Computed values

1. Li2O3Si (space group Cmc21): PBE0 volume per atom 9.8 Å³/atom; vs experiment: volume 9.83 Å³/atom (298 K, diffraction)
2. FeO5SbSr (space group Pbam): r²SCAN, with HSE06's ε∞ highest Γ-point phonon frequency including LO–TO splitting 746 cm⁻¹, Δn(0) 0.57
3. defect chalcopyrite Ga2Se4Zn (space group I-4): a fit to the RPA's screening (on r²SCAN's bands) screening parameter μ 1.22 Å⁻¹
4. C15 Al2Y: r²SCAN bulk modulus B 86 GPa; vs experiment: bulk modulus 80 GPa
5. (210) Tc2TiV surface (space group Fm-3m): r²SCAN E_surf 3.17 J m⁻²
6. zinc blende BePo: DD-r²SCANH with spin-orbit coupling calculated band gap 1.64 eV
7. chalcopyrite CuGaS2: Boltzmann equation in r²SCAN lattice thermal conductivity anisotropy ratio κ_max/κ_min at room temperature (BTE, r2SCAN) 1.14, lowest directional κL at room temperature (r2SCAN, phonon BTE) 10.58 W/(m K), mean relative phonon linewidth at room temperature (r2SCAN) 2.8 %, direction-averaged lattice contribution to the thermal conductivity at room temperature from Boltzmann transport theory at the r2SCAN level 11.07 W/(m K); vs experiment: thermal conductivity 9.3 W/(m K) (295 K)
8. HgKLiTe2 (space group I-4m2): DD-r²SCANH with spin-orbit coupling minimum direct energy gap less the fundamental gap with the dielectric-dependent hybrid DD-r²SCANH 0.00 eV
9. SrTe8Zr4 (space group C2/m): r²SCAN+rVV10 magnetic moment 0.00 Bohr magnetons per atom
10. okayamalite (B2Ca2O7Si): r²SCANh heat of formation -3.10 eV atom⁻¹
11. Rb2SiP2 (space group Ibam), (110) surface: r²SCAN+rVV10 E_surf 0.29 J m⁻²
12. V2WMo (space group Fm-3m): r²SCAN volume per atom 14.3 Å³/atom
13. Ga3N3OZn (space group P1): r²SCAN mass density 6.00 g/cm3, energy above the convex hull of competing phases 32 meV per atom, cohesive energy 4.27 eV atom⁻¹
14. ordered MgTe0.5Se0.5 (space group R3m): r²SCAN highest principal lattice thermal conductivity (LTC) at room temperature from an r2SCAN phonon BTE calculation 14.13 W/(m K), increase in κL from natural abundance to isotopically pure at room temperature in r2SCAN 6.2 %
15. (211) double perovskite Ba2InO6Sb surface: r²SCAN E_surf 1.44 J m⁻²
16. wulfenite (PbMoO4) (space group I41/a), temperature: 300: Boltzmann equation in PET-MAD, on a structure that the potential relaxed and DFT didn't direction-averaged lattice thermal conductivity at room temperature from the phonon BTE with a machine-learning interatomic potential 1.28 W/(m K), lattice thermal conductivity (LTC) along the highest-LTC direction, MLFF-based BTE, 300 K 1.34 W/(m K), lattice contribution to the thermal conductivity at room temperature, minimized over direction (Boltzmann equation, ML interatomic potential) 1.17 W/(m K), anisotropy factor κ_lat(max)/κ_lat(min) at room temperature from the BTE with MLIP force constants 1.15, average isotopically pure lattice thermal conductivity at room temperature (BTE, machine-learning potential) 1.29 W/(m K), average fractional linewidth Γ/ω at room temperature from the phonon BTE with an ML potential 5.18 %; vs experiment: thermal conductivity 1.5 W/(m K) (same along a and c)
17. NiTiZn3 (space group Pm-3m): r²SCAN magnetic moment 0.00 Bohr magnetons per atom
18. Bi2O6W (space group Pca21): r²SCAN highest principal lattice thermal conductivity (LTC) at room temperature from an r2SCAN phonon BTE calculation 2.42 W/(m K)
19. Ba2MgMoO6 (space group Fm-3m): r²SCAN+rVV10 volume per atom 13.1 Å³/atom
20. Br6HfNi (space group R3): r²SCAN+U shear modulus G 7 GPa, E 18 GPa
21. zinc blende MgO: r²SCAN largest squared coupling factor of the longitudinal thickness mode 6.3 %, maximum longitudinal piezoelectric coefficient d33 5.1 pC/N, maximum longitudinal piezoelectric stress coefficient 0.90 C/m², largest transverse piezoelectric stress coefficient e31,f of a film clamped in plane 0.78 C/m², maximum piezoelectric voltage constant g33 90.8 mV m/N, (e31,f²/ε)_max 12.1 GPa
22. C3Dy2N6 (space group C2/m): rev-vdW-DF2 (remark: 4f moments left out) magnetic moment 0.00 Bohr magnetons per atom
23. S5Sc6 (space group C2/m): r²SCAN volume per atom 18.7 Å³/atom
24. F5MgV (space group C2/c): HSE06 calculated Eg^dir 3.54 eV